PW91 predicts that La substituting for Ba in LiBaF3 (Pm-3m) (1 in 8) has a calculated largest spacing between adjacent energy levels near the Fermi level of 6.526 eV and a calculated occupied-unoccupied gap of 0.000 eV. Experimentally, undoped LiBaF3 (Pm-3m) has a band gap of 9.8 eV.

PBEsol gives S-site Cl in rhombohedral CaS (R-3m) (under +1.2% of biaxial strain in the (111) plane, 1 in 16) a calculated largest spacing between adjacent energy levels near the Fermi level of 2.335 eV and a calculated occupied-unoccupied gap of 0.000 eV. As measured, undoped CaS (Fm-3m) has a band gap of 4.43 eV (roughly, an indirect gap between Γ and X, at an unstated temperature).

HSE06 gives a neutral S vacancy (site 2 of 2) in Mg2SnS3 (Immm) (30-atom cell) a calculated largest spacing between adjacent energy levels near the Fermi level of 0.696 eV and a calculated occupied-unoccupied gap of 0.696 eV.

HSE06@PBE gives a neutral Hf vacancy in HfZrO4 (P-4m2) (24-atom cell) a calculated largest spacing between adjacent energy levels near the Fermi level of 3.210 eV, a calculated occupied-unoccupied gap of 1.569 eV, a net μ_spin per cell of 4 Bohr magnetons and a highest spin moment of any atom of 0.418 Bohr magnetons.

PBEsol gives a neutral C-site vacancy (site 2 of 3) in 6H-SiC (P6_3mc) (48-atom cell) a calculated largest spacing between adjacent energy levels near the Fermi level of 0.633 eV and a calculated occupied-unoccupied gap of 0.021 eV. Experimentally, undoped SiC (6H, P63mc) has a band gap of 3.02 eV.

HSE06@PBE predicts that a neutral O-site vacancy (site 4 of 4) in monoclinic Y2TaNbO8 (C2) (24-atom cell) has a calculated largest spacing between adjacent energy levels near the Fermi level of 3.558 eV and a calculated occupied-unoccupied gap of 2.037 eV.

r2SCAN gives trigonal LuAl3N4 (P3m1) a calculated largest spacing between adjacent energy levels near the Fermi level of 3.290 eV and a calculated occupied-unoccupied gap of 3.290 eV.

HSE06 gives a neutral Ti-on-Zr antisite (8-fold site) in HfZr2TiO8 (I-4) (24-atom cell) a calculated largest spacing between adjacent energy levels near the Fermi level of 4.053 eV and a calculated occupied-unoccupied gap of 4.053 eV.